| crystal | space group | case | lab value | functional | remark | result |
|---|---|---|---|---|---|---|
| orthorhombic ordered Cd₀.₃₇₅Zn₀.₆₂₅Se | Pmm2, no. 25 | neutral zinc vacancy defect (site 5 of 5), 32-atom cell | - | DFT-r2SCAN | - | avg. 1NN radial relaxation around the defect (+ outward, − inward) -0.051 Å; largest displacement of a host atom 0.126 Å |
| Ca2BiSb | R3m | (11-20) surface, 7.3 Å film | - | r2SCAN+SOC | - | valence band maximum below the vacuum level 3.78 eV |
| tetragonal Ti₃MoGa₂ (110) surface | P4/mmm, no. 123 | 9.0 Å film | - | DFT-PBEsol | - | average DOS within approximately ±0.2 eV of the Fermi level 0.995 states/eV per atom |
| monoclinic NaNiO₂ | P2₁/c, no. 14 | - | NaNiO2 (monoclinic Jahn-Teller distorted layered structure, C2/m): ordered moment 1 μB (powder, for Ni, neutron diffraction) | DFT-r2SCAN | - | largest on-site spin moment 0.865 μ_B |
| cubic LiTaCoAl | F-43m, no. 216 | neutral lithium on the tantalum site, 32-atom cell, from the pure elements | - | DFT-PBEsol | doubtful | defect formation energy 1.88 eV |
| tetragonal Mg₄FeRh₅ | P4/mmm, no. 123 | - | - | DFT-HSE06 | - | average DOS within approximately ±0.2 eV of the Fermi level 0.277 states/eV per atom; DOS spin polarization near E_F 2.80 %; largest on-site spin moment 3.703 μ_B |
| rhombohedral PdNi₃ (10-10) surface | R-3m, no. 166 | 4.4 Å film | - | DFT-HSE06 | - | net magnetic moment μ 0.80 μB per atom |
| monoclinic ZnSnAsSb (010) surface | Cc, no. 9 | 4.3 Å film | - | r2SCAN+SOC | doubtful: it includes the strain energy of another functional's geometry | γ_surf 0.48 J/m^2 |
| tetragonal ordered InP₀.₂As₀.₈ (001) surface | I4/mmm, no. 139 | 14.0 Å film | - | DFT-PBEsol | - | average DOS within approximately ±0.2 eV of the Fermi level 0.568 states/eV per atom |
| α-MoO₃ | - | substitutional lithium impurity at the molybdenum site, 12.5% Li | undoped MoO3 (Pnma): band gap 2.9 eV | SCAN0 | doubtful | computed largest gap near E_F 2.591 eV |
| orthorhombic Au₃Ag₂BiIn₂ | Fmmm, no. 69 | - | - | DFT-HSE06 | - | computed band-gap energy 0.00 eV |
| monoclinic ordered HfS₁.₇₅Se₀.₂₅ | Cm, no. 8 | free-standing 2D crystal, 2 layers | - | r2SCAN+D3(BJ) | - | valence band maximum below the vacuum level 6.47 eV |
| cubic Pd₂Si | Fm-3m, no. 225 | substitutional bismuth impurity at the silicon site, 1 in 8 | - | AM05 | doubtful: it includes the strain energy of another functional's geometry | substitutional energy 2.72 eV |
| monoclinic MgCd₃Zn₂O₆ | Pm, no. 6 | substitutional antimony impurity at the magnesium site, 1 in 4 | - | SevenNet-0 (machine-learned potential) | - | substitutional energy 3.04 eV |
| triclinic ordered Si₃.₅Ge₁.₅C₂ | P1, no. 1 | neutral lithium interstitial, 28-atom cell | - | r2SCAN+SOC | - | average DOS within approximately ±0.4 eV of the Fermi level 0.117 states/eV per atom |
| cubic ordered Ca₃Si₀.₅Ge₀.₅O | Fm-3m, no. 225 | - | - | DFT-r2SCAN | - | mean atomic volume 20.9 Å³ per atom |